Simulation summary

r2SCAN predicts that the Al5C3N(21-30) surface (P63mc, #186) has a surface energy of 1.8 J/m².

r²SCAN+rVV10 predicts that MgHg2CdTe4 (I-42m, #121) has an enthalpy of formation of -0.5 eV/atom.

r2SCAN predicts that the Co3Al2Ge2(011) surface (Immm, #71) has a surface energy of 1.7 J/m².

r2SCAN predicts that Heusler Co2TaGa has a computed band gap of 0.0 eV.

diffusion Monte Carlo on cohesion (with LDA's fixed nodes) gives CaBeSbH (P3m1, #156) a DMC atomization energy per atom of 3.16 eV/atom.

r2SCAN gives C14 NbCo2 (P63/mmc) a volume of 13 A^3/atom. Measurements on NbCo2 (Fd-3m) find a volume of 12.95 Å³/atom (diffraction).

r²SCAN+U+rVV10 gives CuCrO2 (P63/mmc) a computed band gap of 2.5 eV. As measured, CuCrO2 (R-3m) has a band gap of 3.2 eV.

HSE06 fit to orders predicts that BaCuB2O5 (C2, #5) (transition: Curie) has a θCW (HSE06, fit to magnetic configurations) of 3 K.

r²SCAN+rVV10 predicts that CrP2Se6 (R3, #146) has an enthalpy of formation of -0.3 eV/atom.

r2SCAN gives Ti4GaC2 (R-3m) an elastic shear modulus of 90 GPa and a modulus of elasticity in tension of 225 GPa.

r²SCAN+rVV10 gives Cs2ZnTe2 (Ibam) an elastic shear modulus of 5 GPa and a modulus of elasticity in tension of 13 GPa.

r2SCAN gives MgSb2O6 (C2/m) an enthalpy of formation of -1.7 eV/atom. In experiments on MgSb2O6 (P42/mnm), the formation enthalpy is -1733 kJ/mol (at 298 K, from the Gibbs energy and entropy).

r2SCAN gives Cu5Cr2O10 (P-1) an elastic shear modulus of 29 GPa and a modulus of elasticity in tension of 75 GPa.

r²SCAN+rVV10 gives the Bi4SeS2(0001) surface (R-3m, #166) a surface energy of 0.2 J/m².

r²SCAN+rVV10 predicts that NaZn2GaSe4 (I-42m) has an enthalpy of formation of -0.9 eV/atom.

the RPA on the bulk modulus (on r²SCAN's orbitals) gives NaCl-type dysprosium phosphide a bulk modulus K calculated within the RPA of 93 GPa.

revTPSS gives Co3Si (P63/mmc, #194) a theoretical density of 8.46 g/cc and a D(EF) of 1.02 per eV per atom.

HSE06 gives AgMnAs2O7 (C2, #5) a computed band gap of 1.8 eV.

r²SCAN+rVV10 gives KCdAs (P4/nmm, #129) a volume of 27 A^3/atom.

r2SCAN gives Zn3Al2Te6 (R3) a K0 of 36 GPa.

PBEsol+DMFT at 600 K gives Fe2GeO4 (Fd-3m) a fractional character of one magnetic ion type at the poorer band-gap edge from DMFT of 0.00 %.

r2SCAN gives Sc2NbNi9 (P63/mmc, #194) a theoretical density of 8.06 g/cc, an energy relative to competing phases of -1 meV/atom, a cohesive energy (E_coh) of 5.04 eV/atom and a D(EF) of 0.52 per eV per atom.

r2SCAN predicts that Mg5Se4S (I-4, #82) has an elastic shear modulus of 18 GPa and a modulus of elasticity in tension of 49 GPa.

PBEsol gives the Pt2Si3(20-21) surface (P63/mmc, #194) a surface energy of 1.3 J/m².